crystal & symmetry & system & functional & remark & cell volume per atom [Å³ per atom] & experimental value \\
\hline
Ta2AsP & Imm2 & Imm2 order with 17% unlike pairs & PET-OMat-S (machine-learned potential) & - & 17 & - \\
TaGeW$_{2}$Si$_{2}$ & Amm2, No. 38 & - & PET-OMat-S (machine-learned potential) & - & 15 & - \\
In4B2As5Sb & P3m1 & - & LDA & - & 23 & - \\
barium hexafluorostannate (BaSnF₆) & Fm3̄m & ε_biax = +1.6% in the (111) plane & r2SCAN & - & 24 & - \\
Y2Mo2O7 & Fd-3m & -0.8% uniaxial strain along [001] & PBEsol & - & 12 & unstrained Y2Mo2O7 (Fd-3m): volume = 12.17 Å³/atom (diffraction) \\
Sr$_{2}$ZnGeN & P2$_{1}$/m, No. 11 & - & vdW-DF2 & - & 25 & - \\
SiSe$_{2}$ & I-42d, No. 122 & at 6 gigapascals & PBEsol & - & 21 & SiSe2 (Ibam) at ambient pressure: volume = 28.25 Å³/atom (diffraction) \\
YSc$_{6}$InN$_{8}$ & C2/m, No. 12 & - & r2SCAN & - & 12 & - \\
TaCu$_{3}$ & P-6m2, No. 187 & - & PBEsol & - & 13 & - \\
Ba$_{3}$In$_{2}$As$_{2}$P$_{2}$ & Cm, No. 8 & - & PBEsol & - & 29 & - \\
Sr$_{2}$CoNbO$_{6}$ & Fm-3m, No. 225 & - & r2SCAN & - & 12 & - \\
rutile-type IrO$_{2}$ & - & - & mBEEF & - & 11 & volume = 10.68 Å³/atom (diffraction) \\
ordered BeSe$_{0.5}$S$_{0.5}$ & P-4m2, No. 115 & - & rSCAN & - & 16 & - \\
Fe2AlB2 & Cmmm & spins parallel & PBEsol & - & 9 & Fe2AlB2 (Cmmm): volume = 9.28 Å³/atom (diffraction) \\
Ta$_{2}$W$_{2}$Cu & I4/mmm, No. 139 & - & HSE06 & - & 16 & - \\
Ta2Ni5Pd5 & Pmmm & -2% uniaxial strain along [010] & r2SCAN & - & 13 & - \\
GaAl5P4As2 & Cm & +2% biaxial strain in the (001) plane & r2SCAN & - & 22 & - \\
MoMnAs & P-43m, No. 215 & uniaxial [110] strain of +0.75% & PET-OMat-S (machine-learned potential) & - & 16 & - \\
C14H10Br2 & P21/c & - & MACE-MPA-0+D3(BJ) (machine-learned potential) & doubtful: it relaxed to a cell whose proportions differ from the given one's by over 8% & 12 & volume = 11.83 Å³/atom (293 K, diffraction) \\
Y$_{4}$CoIrPd & P2/m, No. 10 & - & r2SCAN & - & 22 & - \\
CrB-type VB & Cmcm & -1.5% uniaxial strain along [010] & PET-OMAD-S (machine-learned potential) & - & 9 & unstrained VB (Cmcm): volume = 9.43 Å³/atom (diffraction) \\
BaNa$_{4}$Y$_{4}$ & I4/mmm, No. 139 & - & r2SCAN & - & 36 & - \\
Ti3Ru & Fm-3m & - & r2SCAN & - & 16 & - \\
CoAg$_{4}$Cu$_{3}$ & P3m1, No. 156 & +1.5% (10-10) biaxial strain & MACE-MPA-0 (machine-learned potential) & - & 15 & - \\